DFT results

Compound  Space group  Case  Theory  Remark  Result  experimental value
Ga⁺ + SH⁻ ion-pair channel in electron collisions with gas-phase Ga(SH)  -  -  ωB97M-V//ωB97X-D3(BJ)  not checked against measurements  thermochemical threshold E_th(0 K) 7.18 eV  -
Al at the Σ7 (0001) twist GB in hcp Ru  -  most open Ru substitutional site, solute coverage 1/1.33 nm⁻²  r2SCAN  this method missed its lab check  segregation energy ΔE_seg from a bulk Ru substitutional site (negative if bound) -0.51 eV  -
Ti2AlN  P63/mmc  W migration by the vacancy mechanism, on Al's site, paired with a vacancy of Al  optB86b-vdW on r2SCAN geometries  not checked against measurements  binding energy of the solute–vacancy pair (positive values mean binding) 0.02 eV  -
one Mg solute atom at a top-plane substitutional site of the Ir(211) stepped surface  -  -  rev-vdW-DF2  this method missed its lab check on pure metals  E_sub (Mg replacing Ir, solid Mg and Ir as references) -2.04 eV; energy of the impurity at this site relative to the same kind of site 4.6 Å deep (negative means more stable here) -1.53 eV  -
coherent epitaxial Nb film on Au(100)  -  1 ML  r2SCAN+rVV10  -  electronic work function (EWF) 4.75 eV; shortest bond from the contact layer to a substrate Au atom 2.86 Å; average Bader charge of the first-layer atoms 0.55 e; absolute value of the Hirshfeld-projected spin moment per atom, top layer 0.18 μ_B; top-layer d-band centroid relative to the Fermi energy 0.51 eV  -
amorphous multicomponent oxide with In, Ga and Zn cations in a mole ratio of 3:2:1  -  O atom (bonded to 2 Ga and 1 Zn at 1.84 to 1.89 Å), defect-free, melt-quenched sample 2  HSE06 on r2SCAN geometries  such values missed their lab check; a learned potential made the glass  C_Q(¹⁷O) 5.02 MHz  -
amorphous Ga-Zn oxide (Ga:Zn = 2:1)  -  Ga atom (bonded to 4 O at 1.81 to 1.91 Å), defect-free, quenched sample 1  HSE06 on r2SCAN geometries  such values missed their lab check; a learned potential made the glass  C_Q (e²qQ/h) of ⁷¹Ga -20.1 MHz  -
unsupported (110) nanosheet comprising 6 cationic layers of t-ZrO2 (P42/nmc)  -  indexed with a = 3.6 Å, b = 3.6 Å, c = 5.2 Å, coverage of 3 H2O per 26 Å² on each surface  HSE06 on r2SCAN+rVV10 geometries  not checked against measurements; some molecules are loosely bound and turn easily; sensitive to the arrangement of H; the k-mesh can miss a band edge  EA (bulk band edge, mean of both faces) 1.22 eV  -
beta-Si3N4  P63/m  substitutional Zr on the Si site, charge -1, spin 1/2, about Cs symmetry, nucleus: Si with 4 N at 1.67 to 1.74 Å, 3.25 Å from the atom with the most spin  DD-PBE0 on HSE06 geometries  -  N↑ − N↓ in the atom's Voronoi cell 0.004 electrons  -
Al3Sc  Pm-3m  unsupported 4.01-nm-thick nanosheet with (111) faces, made, 17 monolayers, 300 K, transport along [10-1], projected onto atomic spheres  r2SCAN  -  ballistic conductance projected onto layer 1 from the top (Al + Sc), normalized to the total 6.9 %; ballistic conductance projected onto layer 2 from the top (Al + Sc), normalized to the total 6.3 %; ballistic conductance projected onto layer 3 from the top (Al + Sc), normalized to the total 4.8 %; ballistic conductance projected onto layer 4 from the top (Al + Sc), normalized to the total 4.9 %; ballistic conductance projected onto layer 5 from the top (Al + Sc), normalized to the total 5.7 %; ballistic conductance projected onto layer 6 from the top (Al + Sc), normalized to the total 5.7 %  -
α-cristobalite SiO2(101) with 4.9 single silanols per nm²  -  reaction O-SiMe3* + SiH2Cl2 → O-SiH2Cl* + SiMe3Cl (inhibitor's displacement; following O-H* + SiMe3(NMe2) → O-SiMe3* + HNMe2; the grafted Si is bonded to one O of the surface), 1.63 nm² cell  r2SCAN+rVV10  -  zero-point energy correction to the activation energy from the adsorbed state 0.04 eV; ZPE contribution to the saddle-point energy relative to the separated reactants 0.07 eV; zero-point energy correction to the adsorption energy before reaction 0.02 eV  -
AlB2-type VB2  P6/mmm  -  optB88-vdW//rev-vdW-DF2  not checked against measurements  enthalpy of formation -0.7 eV/atom  formation enthalpy = -212 kJ/mol (at 298 K, by solute-solvent drop calorimetry)
InGaZnO4 (R3m) with Zr on 11.1% of the In sites (1.4×10²¹ cm⁻³)  -  crystal with Ga and Zn in separate layers, periodic array of neutral dopants, at the undoped r2SCAN lattice, no spin-orbit coupling  TASK on r2SCAN geometries  not checked against measurements  Fermi energy E_F above the conduction-band minimum (CBM) 1.201 eV  -
gaseous ZnCl(OPh)  -  name: chloro(phenoxo)zinc  ωB97M-V without VV10//ωB97X-D3(BJ)  not checked against measurements  mean static electronic polarizability volume α′ 16.5 Å³  -
rutile TiO2 codoped with 4 Ga_Ti and 4 Sb_Ti per 8 f.u.  -  minimum-energy configuration among those sampled, fully optimized, P-421m symmetry, axes as in undistorted rutile, ordered a ≤ b  PBEsol on r2SCAN+rVV10 geometries  not checked against measurements  average gallium Born charge along a 3.27 e; mean Born charge of gallium in the b direction 3.27 e; ⟨Z*_cc⟩ of Ga 3.86 e; average antimony Born charge along a 4.89 e; mean Born charge of antimony in the b direction 4.89 e; ⟨Z*_cc⟩ of Sb 4.87 e  -
a-InGaZnO4  -  O atom (bonded to 2 In and 1 Ga; 2.81 Å from the defect) at interstitial H (charge +1; as a hydroxyl; nearest metals Zn at 2.3 Å, Zn at 2.3 Å, Zn at 2.5 Å, In at 2.6 Å and Ga at 2.9 Å)  HSE06 on r2SCAN geometries  such values missed their lab check; a learned potential made the glass  C_Q(¹⁷O) 4.80 MHz  -